Computed values

1. cubic lead(II) zirconate [Pm-3m]: LDA Poisson's ratio (Hill average) 0.295, longitudinal speed of sound in a polycrystal 5.978 km/s, transverse speed of sound in a polycrystal 3.222 km/s, elastic Debye temperature 445.6 K
2. germanium(II) selenide (GeSe), isolated sheet, +2% uniaxial strain in its plane, at right angles to a shortest lattice vector: PBEsol calculated smallest direct gap 0.932 eV
3. Pb3S2Se [P-3m1], -0.75% uniaxial strain along [0001]: PBEsol energy relative to the unstrained cell 0.257 meV/atom, uniaxial stress, positive in tension -0.382 GPa
4. cubic Co3Fe4Ni [Im-3m]: PBE elastic constant C44 121.8 GPa, largest spin moment on one atom 2.743 μB
5. monoclinic CSiTaW [C2/m], +2.4% biaxial strain in the (001) plane: MACE-MPA-0 (machine-learned potential) volume 13.3 Å³ per atom
6. Ga2In2SeTe5, isolated sheet: PBEsol mean distance to the nearest neighbour 2.650 Å, height between the outermost atoms 6.919 Å, lattice constant a 4.182 Å, lattice constant b 7.233 Å, mean distance from the Ga site to its 6 nearest neighbours 3.149 Å
7. orthorhombic CoH3Pb [Cmcm], +2.4% biaxial strain in the (010) plane: r2SCAN+rVV10 density of states within about 0.2 eV of the Fermi level 0.438 states/eV per atom, energy relative to the unstrained cell 5.644 meV/atom, mean in-plane stress, positive in tension 3.441 GPa
8. rock-salt chromium(III) nitride [Fm-3m]: SCAN (remark: not the ground state; doubtful; without LO-TO splitting) highest zone-center phonon 201 cm⁻¹; vs observed: CrN (Fm-3m): highest zone-centre phonon = 403 cm⁻¹ (film, 300 K, far-infrared ellipsometry)
9. rhombohedral silver tantalate (AgTaO3) [R-3c]: r2SCAN calculated band gap 1.86 eV
10. LiAg2Cd [Fm-3m]: MACE-MPA-0 (machine-learned potential) bulk modulus 50 GPa
11. tetragonal O6Sn2TiZr [P4/mmm]: r2SCAN formation energy -2.44 eV per atom
12. monoclinic CdS2SeTeZn3 [Cm], +1.5% biaxial strain in the (001) plane: LDA calculated smallest direct gap 0.295 eV
13. tetragonal Cd4S3SnTe2 [I4mm]: LDA density of states within about 0.2 eV of the Fermi level 0.208 states/eV per atom
14. monoclinic ordered NbAs0.25P0.75 [C2], +0.8% biaxial strain in the (001) plane: PBEsol energy relative to the unstrained cell 2.656 meV/atom, mean in-plane stress, positive in tension 3.457 GPa
15. tetragonal BrCl2CsSr [P4/mmm]: PBE formation energy -2.27 eV per atom
16. trigonal HgSeTeZn [P3m1], +3% biaxial strain in the (11-20) plane, other dimensions held: PET-OMat-S (machine-learned potential) lowest optical phonon at the zone centre (negative if imaginary) 30.21 cm⁻¹
17. monoclinic ordered GaAs0.5P0.5 [Cm], -1% uniaxial strain along [001]: revPBE+D3 hole mass (harmonic mean over directions) 0.209 m_e
18. tetragonal BaP2Pd2 [I4/mmm], started as C2/m: PBEsol density 7.320 g/cm³, mean distance to the nearest neighbour 2.635 Å, lattice constant a 4.348 Å, lattice constant c 19.78 Å, shortest distance from Pd to another atom 2.421 Å
19. Li6CSe [P-6m2], at 12 GPa: r2SCAN density of states within about 0.2 eV of the Fermi level 0.089 states/eV per atom
20. orthorhombic Hf2O8SiZr [C222]: MACE-MPA-0 (machine-learned potential) volume 12.9 Å³ per atom
21. monoclinic ordered Ga1.5In0.5O3 [Cm]: PBE (remark: doubtful) hole mass (harmonic mean over directions) 0.637 m_e
22. tetragonal Cd2HgSeTe2 [I-4m2]: PBEsol+D3(BJ) volume 31.8 Å³ per atom
23. orthorhombic Ag2AuBi2 [Cmce], +2.4% biaxial strain in the (100) plane, other dimensions held: RPBE calculated band gap 0.00 eV
24. rhombohedral GeHfO6Zn2 [R3]: PBEsol formation energy -2.18 eV per atom